1. monoclinic RbLi(NO3)2 [C2]: DFT-r2SCAN density 2.47 g/cm³, energy above competing phases 20 meV/atom
2. monoclinic Rb3Nb2AsSe11 [Cc]: r2SCAN+rVV10 volume 29.0 Å³ per atom [measured: volume 29.12 Å³/atom (diffraction)]
3. monoclinic VTcBr2Cl4 [C2]: DFT-r2SCAN theoretical least direct gap 0.53 eV
4. Heusler TiMnCo2 [Fm-3m]: DFT-r2SCAN net magnetic moment 1.25 μB per atom
5. orthorhombic Rb2LiFeO4 [Cmc21]: PBE0 net magnetic moment 0.38 μB per atom
6. Ca2FeO3Cl [P4/nmm]: r2SCAN+U formation energy -2.63 eV per atom
7. Ca3Ti2Ir2O12 [Pm]: r2SCAN+rVV10 theoretical band gap 0.25 eV
8. alpha-Hg3S2Cl2: DFT-HSE06 theoretical band gap 3.15 eV [measured: band gap 2.56 eV (indirect)]